First-principles data

Ag3Po (Pmmn) | DFT-r2SCAN | incompressibility 65 GPa
CaLaAlO4 (I4mm) | G0W0 with spin-orbit coupling | calculated band gap 5.46 eV
Y3AsSe3 (I4_132) | DFT-r2SCAN | shear modulus of elasticity 34 GPa | elastic modulus 85 GPa
NiHf31O64 (Cmm2) | DFT-HSE06 | calculated band gap 2.92 eV
Nb2PdS4 (R-3m) | r²SCAN+rVV10 | V/N 18.5 Å³/atom
In2GaO4(OH) (Pmn21) | DFT-r2SCAN | net spin moment 0.00 μB/atom
Hf11Sn2N10 (P-3m1) | DFT-r2SCAN | V/N 13.1 Å³/atom
La2YB3O9 (C2/c) | PBEsol ΔSCF, scaled to measurement | estimated lowest 4f→5d absorption energy of Ce³⁺ 3.52 eV
V3ReFeSb (Amm2) | DFT-r2SCAN | density ρ 9.09 g cm⁻³ | energy relative to competing phases 113 meV per atom | cohesive energy per atom 4.98 eV atom⁻¹ | N(EF) 0.61 per eV per atom
LuZn3As3 (P-3m1) | DFT-r2SCAN | V/N 20.9 Å³/atom
Ca3Sc8ThO16 (Pm), neutral O monovacancy (VO) | DFT-r2SCAN | net moment change per monovacancy (ΔM_vac) 1.47 Bohr magnetons
Ca2BiRu2O7 (Cmc2_1) | r²SCAN+rVV10 | V/N 12.4 Å³/atom
Ni2Cu3Bi (P4/nmm) | DFT-r2SCAN | V/N 14.8 Å³/atom
Zn4Re2Te5O26 (P-3) | r²SCAN+rVV10 | net spin moment 0.00 μB/atom
NaGdGe38Se8S32 (P1) | DFT-r2SCAN | E_form -0.31 eV atom⁻¹
BaZr27Bi18N18 (P3m1) | DFT-r2SCAN | E_form -1.19 eV atom⁻¹
CaFe2WSb(PO4)6 (P1) | r²SCAN+U | density ρ 3.78 g cm⁻³ | energy relative to competing phases 2 meV per atom
orthorhombic perovskite SrHfO3 (Pnma) | DFT-r2SCAN | energy gain upon hole self-trapping 0.56 eV | self-trapped hole level depth 1.62 eV
La2SiO4Te (Pbcm) | DFT-r2SCAN | incompressibility 108 GPa
ScHfSi (P4/nmm) | DFT-r2SCAN | incompressibility 103 GPa
KZr2O2N (0001) (P6_3/mmc) | DFT-r2SCAN | work function φ 2.66 eV
MgHfI3Cl3 (R3) | r²SCAN+rVV10 | net spin moment 0.00 μB/atom
CsBa7Sc4Nb4O24 (P-43m) | DFT-r2SCAN | net spin moment 0.00 μB/atom
InSeS (P21/c) | r²SCAN+rVV10 | incompressibility 36 GPa